delafossite CuAlO2 (R-3m) by DFT-PBEsol (remark: without LO-TO splitting) -> maximum zone-center phonon frequency (no LO-TO splitting) 753 cm^-1 [experimental value: highest zone-centre phonon 767 cm⁻¹ (delafossite, powder, Raman spectroscopy)]
CdHgTe₄Zn₂ (Cm, monoclinic) by DD-RSH-CAM -> computed VBM–CBM gap 1.45 eV
Cs₃Cu₂P₂Rb (Pm, monoclinic) by PET-MAD-S 1.6 (machine-learned potential) -> bulk modulus 25 GPa
GeNaSb (P6₃mc, hexagonal) by DFT-PBEsol -> minimum optical phonon frequency ω_min at the Γ point (imaginary modes negative) 32.00 cm^-1
Ge₂HfNb₂Ti (I4mm, tetragonal) by r2SCAN+SOC -> V/N 17.6 Å3/atom
dibarium stannate (Pbam, orthorhombic), constrained to the Ba₂PtO₄ lattice by SevenNet-l3i5 (machine-learned potential) (remark: without LO-TO splitting) -> maximum zone-center phonon frequency (no LO-TO splitting) 557 cm^-1
TiV2Si6 (C222) by DFT (r2SCAN) -> V/N 13.0 Å3/atom
CaIn2S3O (Cm) by DFT (r2SCAN) -> V/N 21.2 Å3/atom
Fe₂H₂OS₂Sr₂ (I4/mmm, tetragonal) by DFT-PBEsol -> magnetic moment per atom 0.76 μ_B/atom
WPt2Ni (Pmmm) by DFT (r2SCAN) -> a 2.731 Å, b-axis length 3.874 Å, unit-cell edge length c 5.343 Å, ρ_calc 18.59 g/cc, average nearest-neighbour interatomic distance 2.652 Å
stannite Cu₂GeHgS₄, -0.5% (110) biaxial strain by DFT (r2SCAN) (remark: without LO-TO splitting) -> maximum zone-center phonon frequency (no LO-TO splitting) 376 cm^-1
MoSTe (C2/m) by rev-vdW-DF2 (remark: doubtful: it includes the strain energy of another functional's geometry) -> formation energy from the elements -0.44 eV atom⁻¹